Calculated properties

- triclinic ordered Cd0.5Zn0.5S2C2N2 [P-1, no. 2]: r²SCAN average volume per atom 20 Å³ per atom
- tetragonal HgSO4 [P-42c, no. 112]: HSE06+D3 average volume per atom 16 Å³ per atom [measured: HgSO4 (Pmn21): volume = 12.65 Å³/atom (diffraction)]
- monoclinic Tl2HfSe3 [P2_1/m, no. 11]: r2SCAN+rVV10 average volume per atom 28 Å³ per atom [measured: volume = 27.78 Å³/atom (296 K, diffraction)]
- tetragonal PdIn2Sn2 [P4bm, no. 100]: r²SCAN average volume per atom 24 Å³ per atom
- trigonal RbNaTeCl6 [P312, no. 149]: r2SCAN+rVV10 average volume per atom 32 Å³ per atom
- SnSb2Te [R3m]: r2SCAN+rVV10 average volume per atom 32 Å³ per atom
- tetragonal Au8PbSi [P-42m, no. 111]: r²SCAN average volume per atom 20 Å³ per atom
- orthorhombic PbBi2S4 [Pnma, no. 62]: r2SCAN+rVV10 average volume per atom 25 Å³ per atom [measured: volume = 25.19 Å³/atom (diffraction)]